DFT results

ordered Hf₀.₅Zr₂.₅N₂ in C2/m, #12, interstitial hydrogen atom; r2SCAN; H binding energy (one added atom): 0.86 eV; ΔV on adding one H atom: -0.5 Å^3; change in the cell's net magnetic moment due to a single hydrogen interstitial: 0.00 μB
magnesium aluminium oxide spinel (100) in Fd3̄m, #227; r2SCAN; surface formation energy: 1.41 J/m^2; vs observed: MgAl2O4 (spinel, Fd-3m): mean surface energy 1.8 J/m² (surface enthalpy, average over faces, derived indirectly, oxide melt solution calorimetry)
ThGe2 in Cmmm, (101) surface; r2SCAN; surface formation energy: 1.08 J/m^2
Al8Sb7N in F-43m; r2SCAN; bulk elastic modulus: 58 GPa
InCd₂LiSe₄ in Pmn2₁, #31; r2SCAN (remark: no self-trapped carrier was found); EST(h⁺): 0.00 eV
PtSr₃Sb₂ in Pnma, #62; r2SCAN+rVV10; volume per atom: 31.4 Å³/atom
Ga₅Ag₁₃ (001) in Pm, #6; r2SCAN; surface formation energy: 0.89 J/m^2
Ir₄Sm₃Si₄ in Immm, #71; r2SCAN (remark: 4f moments left out); total magnetic moment per atom: 0.00 μB per atom
zinc-blende CdTe in F-43m; rev-vdW-DF2; total magnetic moment per atom: 0.00 μB per atom
RhNi₃Ge₄ in Pm, #6; r2SCAN; E_f: -0.34 eV per atom
In₂CuPS₂ in I4̄m2, #119; r2SCAN; electron effective mass: 0.09 m_e
SrLaMgRuO6 in Pc, (001) surface; r2SCAN (remark: may be polar); surface formation energy: 1.45 J/m^2
Si2Se in Cmcm, interstitial Al; a hydrogen-like model (on r2SCAN+rVV10's band mass) (remark: a hydrogen-like estimate); donor energy level below the bottom of the conduction band: 0.06 eV; deepest defect level measured from the nearest band edge: 0.06 eV
Pd₂Mn (131) in Cmmm, #65; RPBE (remark: on (131), next to Mn and Pd); dissociation barrier of adsorbed O₂ (RPBE): 0.087 eV; DFT-RPBE energy of side-by-side O₂ dissociation products: -2.81 eV
Ba₂Sb₂O₇ (121) in Imma, #74; r2SCAN+rVV10 (remark: may be polar); surface formation energy: 1.43 J/m^2
AgScPo₂ in P3m1, #156; r2SCAN+rVV10; total magnetic moment per atom: 0.00 μB per atom
Ga₄Ca₃O₉ in Cmm2, #35; r2SCAN; volume per atom: 13.3 Å³/atom; vs observed: volume 13.39 Å³/atom (diffraction)
Al₃PtNb₂ in P6₃/mmc, #194; r2SCAN+rVV10; mass density: 8.25 g/cm3; formation energy with respect to competing phases: -104 meV per atom; atomisation energy per atom: 5.91 eV per atom; N(EF): 0.22 per eV per atom
α-copper indium selenide; HSE06+D3; E_f: -0.54 eV per atom; vs observed: formation enthalpy -200 kJ/mol, or -0.52 eV/atom
Rh₄₈W₂₃Si in Pm, #6; r2SCAN; mass density: 14.89 g/cm3; formation energy with respect to competing phases: 18 meV per atom; atomisation energy per atom: 6.50 eV per atom; N(EF): 0.40 per eV per atom
TlAg₃Mg₄ in P4/mmm, #123; r2SCAN; modulus of elasticity in shear: 19 GPa; E-modulus: 52 GPa
TaSnO₃ in C2, #5, interstitial chlorine atom; a hydrogen-like model (on r2SCAN's band mass) (remark: a hydrogen-like estimate); donor energy level below the bottom of the conduction band: 0.00 eV; deepest defect level measured from the nearest band edge: 0.00 eV
BeZnGe₂N₄ in I4̄, #82; HSE06; theoretical VBM–CBM gap: 3.81 eV
Ta₂Fe₄O₉ in P1̄, #2; r2SCAN; mass density: 7.29 g/cm3; formation energy with respect to competing phases: 90 meV per atom; atomisation energy per atom: 6.13 eV per atom